crystal  symmetry  system  measured  method  remark  result
orthorhombic Mg32MnPt16Sn15  Fmm2, No. 42  -  -  PBEsol  -  volume 19.2 Å³/atom
tetragonal Ti2WSi2(111) surface  P4/mbm, No. 127  -  -  PBEsol  -  work function 4.44 eV
triclinic Y16Bi15CoO48  P1, No. 1  -  -  r2SCAN  -  shear modulus 35 GPa; Young's modulus 85 GPa
tetragonal CaAl2Ge2(116) surface  I4/mmm, No. 139  -  -  r2SCAN  -  surface energy 0.50 J/m2
triclinic Sc7NbW12O48  P1, No. 1  -  -  HSE06  -  theoretical least direct gap 1.14 eV
trigonal Ti6N  P-31m, No. 162  -  -  r2SCAN  -  elongation of the equilibrium shape 1.21; flatness of the equilibrium shape 1; share of the equilibrium shape on its main form of face 38 %; mean surface energy of the equilibrium shape 2.16 J/m²; formation energy of a 5 nm particle -0.341 eV per atom; sphericity of the equilibrium shape 0.95
MgAl2Te4  I-4  -  -  r2SCAN+rVV10  -  formation energy -0.69 eV/atom
triclinic Ag18ZnN6Se5O18  P1, No. 1  -  -  r2SCAN  the magnetic order is undecided  largest atomic moment 0.99 μB; magnetisation 0.00 T; lead of parallel spins over the best other order -1 meV per magnetic atom
orthorhombic La3SiO2N3  Fmm2, No. 42  -  -  the study of doping limits (r2SCAN, against HSE06's band edges)  -  n-type doping limit below the conduction-band bottom 0.871 eV; p-type doping limit above the valence-band top 1.11 eV
TaNbC2  R-3m  -  -  PBEsol  -  formation energy -0.65 eV/atom
orthorhombic LiNb2O4(010) surface  Pnnm, No. 58  -  -  the study of adsorption in BEEF-vdW (on RPBE's structures)  -  spread of the adsorption energy of H over BEEF-vdW's ensemble 0.14 eV
orthorhombic FePO4(100) surface  Pbca, No. 61  -  -  r2SCAN+U  -  surface energy 0.55 J/m2
tetragonal ordered MgSn0.5Si0.5P2  I-4, No. 82  -  -  HSE06  -  theoretical least direct gap 2.32 eV; theoretical band gap with spin-orbit coupling 2.31 eV
VCo4Ga3  I4/mmm  -  -  r2SCAN  -  theoretical band gap 0.00 eV
orthorhombic Zr2V2FeCo  Amm2, No. 38  -  -  r2SCAN  -  elongation of the equilibrium shape 1.02; flatness of the equilibrium shape 1.05; mean surface energy of the equilibrium shape 2.203 J/m²; formation energy of a 5 nm particle 0.158 eV per atom; sphericity of the equilibrium shape 0.96
Mn2Ag3  P4/m  -  -  r2SCAN  -  formation energy 0.06 eV/atom
orthorhombic Ho2CuS(111) surface  Cmcm, No. 63  -  -  r2SCAN  -  surface energy 1.01 J/m2
ScPtSi2  Pnma  (201) surface  -  r2SCAN  -  work function 4.21 eV
zinc-blende Sn0.5Ge0.5(110) surface  -  -  -  r2SCAN  -  adsorption energy of whole H2O in r2SCAN -0.70 eV
rhombohedral TlLuTe2  R-3m, No. 166  -  -  r2SCAN+rVV10  -  bulk modulus 38 GPa
triclinic ordered Zr0.75Ti0.25O2(010) surface  P1, No. 1  -  -  band alignment in G0W0 (on r2SCAN's bands)  -  ionisation energy by G0W0 at the most stable face 8.92 eV; electron affinity by G0W0 at the most stable face 3.62 eV
monoclinic K2Ge2O5  C2/c, No. 15  -  -  r2SCAN+rVV10  -  shear modulus 15 GPa; Young's modulus 37 GPa
monoclinic SrB2S4  P2_1/c, No. 14  -  -  the study of doping limits (r2SCAN+rVV10, against HSE06's band edges)  -  n-type doping limit below the conduction-band bottom 1.53 eV; p-type doping limit above the valence-band top -0.01 eV
chalcopyrite-type CuPN2  -  -  -  an optimally tuned hybrid with spin-orbit coupling  -  theoretical band gap 3.84 eV
orthorhombic RbAgSe4  P2_12_12_1, No. 19  -  volume = 29.03 Å³/atom (diffraction)  r2SCAN+rVV10  -  volume 28.2 Å³/atom
Pb2ZrTiO6  P4mm  interstitial S  -  r2SCAN  with one O atom pushed out of its site  binding energy of one added S atom -2.88 eV; volume that one added S atom takes up 17.4 Å³
LiNb2Se4  P-3m1  -  -  r2SCAN  -  formation energy -1.14 eV/atom
Hg2ZnTe3  Cc  -  -  r2SCAN+rVV10  -  share of the equilibrium shape on its main form of face 33 %; sphericity of the equilibrium shape 0.90
orthorhombic Sc3AsS(101) surface  Pnma, No. 62  -  -  r2SCAN  on (101), O nearest to Sc, H to As  barrier to splitting adsorbed H2O in r2SCAN 0.15 eV; transition-state energy for splitting H2O in r2SCAN -0.936 eV
tetragonal Ta2VB2(201) surface  P4/mbm, No. 127  -  -  r2SCAN  -  work function 4.52 eV
triclinic Nb2MoO8  P1, No. 1  titanium dopant on a niobium site  -  r2SCAN, against HSE06's band edges  -  defect's donor level, below the conduction-band bottom 2.11 eV; defect's acceptor level, above the valence-band top 1.19 eV; defect's deepest level, from the nearer band edge 1.19 eV; peak of the defect's emission 1.32 eV; defect's classical barrier to capture 0.40 eV
Sc4CoPt3  Pmmm  -  -  r2SCAN  -  formation energy -1.08 eV/atom